Computed values

DFT (r2SCAN) run on ScZrNb₃C₃N₂ in R3m finished: elastic shear modulus = 193 GPa, Young's modulus = 469 GPa
DFT (r2SCAN) run on (100) ZnSc₁₅N₁₆ surface in Im3̄m finished: surface energy = 1.30 J/m2
DFT (r2SCAN) run on LaFe₆Pt₂InSb₂₄ in R3̄ finished: K0 = 95 GPa
hybrid DFT (HSE06) run on sodium cuprate(III) (NaCuO₂) in Cmcm, temperature: 300 finished: lattice part of the thermal conductivity parallel to c at 300 K (Boltzmann transport theory, HSE06 hybrid DFT) = 4.81 W/(m K)
DFT (r2SCAN) run on AgGa2Si2As5 in Cc finished: lattice contribution to the thermal conductivity along a at 300 K (Boltzmann transport, r2SCAN functional) = 7.99 W/(m K), κL along b at 300 K (r2SCAN, phonon BTE) = 7.29 W/(m K), κL,c(300 K) from DFT (r2SCAN) + phonon BTE = 8.34 W/(m K), thermal-conductivity-weighted median phonon mean free path at 300 K from r2SCAN BTE calculations = 233.7 nm, lattice contribution to the thermal conductivity at 300 K (directional average, single isotope per element, r2SCAN + BTE) = 8.13 W/(m K), four-phonon (4ph) share of scattering among the phonons responsible for heat transport at 300 K from the Peierls–Boltzmann equation in r2SCAN = 9.6 %
DFT (r2SCAN) run on (001) Y₃Ta₃OsIr₄PtSb₆ surface in Pmm2 (remark: may be polar) finished: surface energy = 1.21 J/m2
r2SCAN, harmonic run on silver(I) chloride (AgCl) in P6₃/mmc finished: r2SCAN wavenumber of the lowest Γ-point optical phonon (negative when imaginary) = 52 1/cm, ω_max(Γ) (r2SCAN, no LO-TO splitting) = 191 1/cm, lowest phonon frequency at cell-doubling wave vectors from r2SCAN (negative values denote imaginary modes) = 28 1/cm, wavenumber of the largest imaginary mode at the r²SCAN level (written as negative, 0 if absent) = 0 1/cm, highest phonon frequency calculated with r2SCAN = 198 1/cm, average phonon frequency (r2SCAN) = 98 1/cm [observed: AgCl (Fm-3m): highest zone-centre phonon 119 cm⁻¹ (25 K, far-infrared reflection)]
DFT (r2SCAN) run on ScHf2Ir2PtBiSb2 in Imm2 finished: ΔEf = -1.02 eV per atom
DFT (r2SCAN) run on PbTi₂SnW₂O₁₂ in C2 finished: V/N = 12.3 Å^3/atom
r2SCAN+U run on chromium(II,III) fluoride (Cr₂F₅) in C2/c finished: K0 = 48 GPa
r2SCAN+U run on La₂Gd₂Cu₂MnO₁₀ in P2₁/c finished: K0 = 146 GPa
r2SCAN+rVV10 run on erbium(III) chloride (ErCl₃) in C2/m finished: orientation-averaged dn/dp = 54.11 10⁻³ per GPa, max. stress optical coefficient (SOC) = 15.8 per TPa, largest longitudinal-mode acousto-optic figure of merit = 85.51 10⁻¹⁵ s³/kg, max. Brillouin FOM (n⁷p²/ρv) = 408.6 10⁻⁹ m² s/kg
DFT (r2SCAN) run on Mo₂O₃N in P2₁ finished: K0 = 265 GPa
DFT (r2SCAN) run on Zr₄Pd₅Sb₅ in I4̄ finished: ΔEf = -0.82 eV per atom
DFT (r2SCAN) run on NaMoO₃ in P1̄ finished: V/N = 12.6 Å^3/atom
DFT-PBEsol run on Hf₂ZrMoO in P4/mmm finished: elastic shear modulus = 74 GPa, Young's modulus = 196 GPa
DFT (r2SCAN) run on aluminium titanate (Al₂TiO₅) in Pnma, temperature: 300 finished: κL,c(300 K) from DFT (r2SCAN) + phonon BTE = 7.45 W/(m K) [observed: Al2TiO5 (Cmcm): thermal conductivity 2 W/(m K)]
hybrid DFT (HSE06) run on KIn₃S₅ in R32 finished: calculated E_gap = 2.83 eV
hybrid DFT (HSE06) run on molybdenum dioxide (MoO₂) in P6₃/mmc finished: calculated smallest direct band-gap energy Eg,dir = 2.27 eV
DFT (r2SCAN) run on AlWO4 in Immm, temperature: 300 finished: κL,c(300 K) from DFT (r2SCAN) + phonon BTE = 31.45 W/(m K)
DFT (r2SCAN) run on Ba2Ti2GeO8 in Cmm2 finished: magnetic moment = 0.00 μB per atom
DFT (r2SCAN) run on (131) CsFe₂Te₂ surface in Cmmm finished: ionisation energy = 3.38 eV
DFT (r2SCAN) run on OsIrAlSi₃ in Aea2 finished: ΔEf = -0.63 eV per atom
DFT (r2SCAN) run on Pt₁₆Sn₁₆S₁₅ in P1 finished: elastic shear modulus = 58 GPa, Young's modulus = 150 GPa